Computed values

Task: estimate the GLLB-SC result for ordered Cd$_{0.5}$Zn$_{0.5}$Te in P3m1 (-0.8% axial strain in the [1$\bar{1}$00] direction).
Answer: directionally averaged hole effective mass (harmonic mean) 0.243 m₀

Q: What does rev-vdW-DF2 give for GeSi$_{2}$C$_{2}$ in R3m?
A: The computed bandgap energy is 0.00 eV.

Task: estimate the r2SCAN result for B2 CoAl.
Answer: volume per atom 11.2 Å^3/atom

Q: What does PBE+D3(BJ) give for InNbS$_{4}$ in P$\bar{6}$m2 (+2.4% (0001) biaxial strain, out-of-plane dimension fixed)?
A: The mean density of states in a window of roughly ±0.2 eV centred on E$_{F}$ is 1.159 states/eV per atom, the E$_{strain}$ is 11.59 meV per atom and the average of the two in-plane principal stresses (tension taken as positive) is 3.430 GPa.

Task: estimate the PET-OMat-S (machine-learned potential) result for ScInAlN3 in P3m1 (-1% biaxial strain in the (0001) plane).
Answer: E$_{strain}$ 3.321 meV per atom and average of the two in-plane principal stresses (tension taken as positive) -4.829 GPa

Task: estimate the PBE result for Ba$_{2}$TiRuO$_{6}$ in Fm$\bar{3}$m ([110]–[001] shear strain: +4.5%).
Answer: average nearest-neighbor distance ⟨d$_{NN}$⟩ 2.163 angstrom, shortest Ba–X distance (X in the first shell) 2.799 angstrom and d$_{max}$ from Ba to its first coordination shell 2.891 angstrom

Task: estimate the SevenNet-0 (machine-learned potential) result for Co$_{2}$PtNiSi$_{4}$ in Pm.
Answer: E$_{form}$ -0.60 eV atom⁻¹

Task: estimate the r2SCAN result for ST12 C.
Answer: ρ$_{calc}$ 3.547 g cm⁻³, average nearest-neighbor distance ⟨d$_{NN}$⟩ 1.571 angstrom, a-axis lattice constant 3.799 angstrom, c 4.676 angstrom and minimum C–neighbor distance d$_{min}$ 1.571 angstrom
In experiments on C (phase not stated), the density is 3.5 g/cm³ (293 K, higher of two allotrope values).

Q: What does AM05 give for PbZrO3 in Amm2 (remark: doubtful: it includes the strain energy of another functional's geometry)?
A: The total-energy difference E − E_Pnma is 8.62 meV per atom.

Q: What does RPBE give for B2 CoFe?
A: The volume per atom is 11.9 Å^3/atom.
Experimentally, it has a volume of 11.66 Å³/atom (diffraction).

Q: What does MACE-MPA-0 (machine-learned potential) give for MnIn$_{2}$TiO$_{6}$ in P$\bar{6}$m2 ([11$\bar{2}$0] axis strained by -3%, remaining dimensions unchanged)?
A: The E$_{strain}$ is 7.994 meV per atom and the σ (uniaxial, tension positive) is -6.970 GPa.

Task: estimate the PBEsol result for GaAlO$_{3}$ in R3c ((0001) biaxial strain, ε = -1.2%).
Answer: a-axis lattice constant 4.832 angstrom, c 13.30 angstrom, ρ$_{calc}$ 5.361 g cm⁻³, average nearest-neighbor distance ⟨d$_{NN}$⟩ 1.872 angstrom, shortest O–X distance (X in the first shell) 1.865 angstrom and d$_{max}$ from O to its first coordination shell 2.083 angstrom

Task: estimate the SevenNet-0 (machine-learned potential) result for TaNS in P21/c (remark: without LO-TO splitting).
Answer: top zone-centre optical mode 632 cm⁻¹

Task: estimate the LDA result for WS$_{2}$ in P6$_{3}$/mmc (+1% axial strain in the [11$\bar{2}$0] direction).
Answer: computed bandgap energy 0.75 eV
Experimentally, unstrained WS2 (P63/mmc) has a band gap of 1.4 eV (indirect, bulk).

Q: What does PBE+D3 give for LaCuSTe in P2$_{1}$/c ((010) biaxial strain, ε = +1.5%)?
A: The volume per atom is 23.9 Å^3/atom.
Experiment gives unstrained LaCuSTe (P21/c) a volume of 23.46 Å³/atom (153 K, diffraction).

Task: estimate the rVV10 result for ordered W$_{0.75}$Mo$_{0.25}$Se$_{2}$ in Imm2 (-3% axial strain in the [001] direction).
Answer: d$_{max}$ from W to its first coordination shell 2.575 angstrom and mean strain normal to the load axis 0.639 %

Task: estimate the PBEsol result for FePtPd$_{6}$ in P4/mmm.
Answer: mean density of states in a window of roughly ±0.2 eV centred on E$_{F}$ 1.169 states/eV per atom, spin polarization around the Fermi energy -21.30 % and max. atomic spin moment m$_{s}$ 3.213 μ_B

Task: estimate the PET-OMat-S (machine-learned potential) result for Sn$_{3}$P$_{4}$ in P6$_{3}$/m.
Answer: stiffness matrix element C44 15.18 GPa, VRH Poisson's ratio 0.327, longitudinal wave velocity of the polycrystalline aggregate 3.795 km/s, transverse elastic wave velocity in the polycrystal 1.923 km/s and Debye temperature Θ$_{D}$ from the average sound velocity 206.6 K

Q: What does PBE give for TiGeSi in F222?
A: The mean density of states in a window of roughly ±0.2 eV centred on E$_{F}$ is 0.360 states/eV per atom.

Q: What does r2SCAN give for YSc2InN4 in I-4m2 (+1.5% biaxial strain in the (001) plane, other dimensions held) (remark: doubtful)?
A: The mean electronic dielectric constant ε$_{∞}$ is 8.998 and the mean long-wavelength refractive index is 3.000.

Task: estimate the SevenNet-0 (machine-learned potential) result for Cd$_{2}$HgZnS$_{4}$ in P3m1.
Answer: wavenumber of the lowest-lying optical phonon at the Brillouin zone centre (negative if imaginary) 27.46 cm⁻¹

Task: estimate the LDA result for Na4Br3Cl in Pm-3m (at 1.5 GPa).
Answer: directionally averaged hole effective mass (harmonic mean) 0.921 m₀

Q: What does rev-vdW-DF2 give for SnZrWSe$_{6}$ in P3m1?
A: The a-axis lattice constant is 3.673 angstrom, the c is 18.44 angstrom, the ρ$_{calc}$ is 6.685 g cm⁻³, the average nearest-neighbor distance ⟨d$_{NN}$⟩ is 2.652 angstrom, the shortest Zr–X distance (X in the first shell) is 2.672 angstrom and the d$_{max}$ from Zr to its first coordination shell is 2.677 angstrom.

Q: What does HSE06@PBE give for ordered Mg$_{0.25}$Zn$_{0.75}$O in Cm ((100) biaxial strain, ε = -1.2%)?
A: The computed bandgap energy is 3.13 eV.
In the lab, Mg0.25Zn0.75O (alloy, wurtzite, P63mc) shows a band gap of 3.8 eV (film, 300 K, optical absorption).